Calculated properties

With r2SCAN meta-GGA, we obtain for the erbium niobium oxide ErNbO4 (No. 15) (remark: 4f moments left out) a net magnetic moment μ of 0.00 μB/atom.
With r2SCAN meta-GGA, we obtain for orthorhombic LiMgN a V/N of 10.3 Å^3/atom.
Calculations on the ruthenium aluminum boride Ru2AlB2 (No. 65) with DFT (PBE) yield a net magnetic moment μ of 0.00 μB/atom.
Calculations on the calcium manganese oxide Ca4MnO5 (No. 59) with r2SCAN+U yield a net magnetic moment μ of 0.00 μB/atom.
With r2SCAN meta-GGA, we obtain for the lithium copper uranium oxide LiCuUO4 (No. 74) a crystallographic density D_x of 6.88 g/cm^3 and a cohesive energy per atom of 5.62 eV per atom.
Experimentally, CdS (wurtzite, P63mc) has a bulk modulus of 62.7 GPa. With r2SCAN+rVV10, we obtain for zincblende CdS (No. 216) a bulk modulus B_0 of 63 GPa.
With r2SCAN+rVV10, we obtain for the cesium copper cadmium telluride CsCuCdTe2 (No. 67) a crystallographic density D_x of 5.46 g/cm^3 and a cohesive energy per atom of 2.87 eV per atom.
With r2SCAN meta-GGA, we obtain for the calcium chromium antimonide CaCrSb (No. 129) a formation enthalpy of -0.70 eV per atom.
Calculations on Rb2HfSe3 (Cmc21) with DFT (PBE) yield a V/N of 35.7 Å^3/atom.
Measurements on Ca1 Cl1 Fe1 O2 (C2/m) find a volume of 16.21 Å³/atom (diffraction). Calculations on Ca1 Cl1 Fe1 O2 (No. 63) with r2SCAN+U yield a V/N of 16.5 Å^3/atom.
Calculations on the bismuth nickel cobalt oxide Bi4NiCoO8 (No. 2) with r2SCAN+U yield a V/N of 14.6 Å^3/atom.
With DFT (PBE), we obtain for BiAsTe (P21/m) a net magnetic moment μ of 0.00 μB/atom.